Calculated properties

DFT (PBE) run on T′-La2PdO4 [I4/mmm, No. 139], NSP calculation finished: cell volume per atom = 15.1 Å³/atom [measured: La2PdO4 (I4/mmm): volume 14.82 Å³/atom (diffraction)]
r2SCAN meta-GGA run on AuGa3 [P4/nmm, No. 129] finished: cell volume per atom = 19.1 Å³/atom
r2SCAN meta-GGA run on YMn2Ir4Si2 [I4/mmm, No. 139] finished: cell volume per atom = 15.4 Å³/atom
r2SCAN meta-GGA run on VMnIr2 [P4/mmm] finished: maximum local magnetic moment = 3.73 Bohr magnetons, net magnetization = 0.00 T, magnitude of the spin polarisation of the Fermi-level density of states = 0.0 %, energy gain of the FM state over the most stable alternative spin configuration = -97 meV per magnetic atom
r2SCAN meta-GGA run on TiCo2PtH [P4/mmm] finished: maximum local magnetic moment = 0.92 Bohr magnetons, net magnetization = 0.21 T, magnitude of the spin polarisation of the Fermi-level density of states = 75 %
r2SCAN meta-GGA run on NaAg3Bi2O6 [C2/c, No. 15] finished: cell volume per atom = 16.6 Å³/atom
r2SCAN+rVV10 run on BiBeCl5 [P21/c, No. 14] finished: calculated electronic band gap = 3.64 eV
r2SCAN meta-GGA run on Cs2NiSb2 [I4/m] (remark: the magnetic order is undecided) finished: magnetization M = 0.10 μB per atom
r2SCAN meta-GGA run on LiYTe2 [P3m1, No. 156] finished: magnetization M = 0.00 μB per atom
r2SCAN+U run on NaLaVO4 [P4/nmm, No. 129] finished: cell volume per atom = 12.8 Å³/atom
DD-r2SCANH with spin-orbit coupling run on InPaF6 [Cmme, No. 67] finished: calculated electronic band gap = 4.05 eV
r2SCAN meta-GGA run on RbAg2F5 [Cmmm, No. 65] finished: enthalpy of formation = -1.71 eV/atom
DFT (PBE) run on LuZrCl7 [P-1, No. 2] finished: volumetric mass density = 2.32 g/cm^3, ΔE vs. competing phases = 29 meV per atom, E_coh per atom = 4.29 eV/atom
r2SCAN meta-GGA run on Gd2Rh4CdPb [P4/mmm, No. 123] finished: magnetization M = 1.77 μB per atom
r2SCAN meta-GGA run on Pd2AlSi2 [I4/mmm, No. 139] finished: cell volume per atom = 16.0 Å³/atom
r2SCAN meta-GGA run on SrLaRuO4 [I4mm, No. 107] finished: volumetric mass density = 6.71 g/cm^3, ΔE vs. competing phases = 83 meV per atom, E_coh per atom = 5.90 eV/atom, density of states at the Fermi energy = 0.24 per eV per atom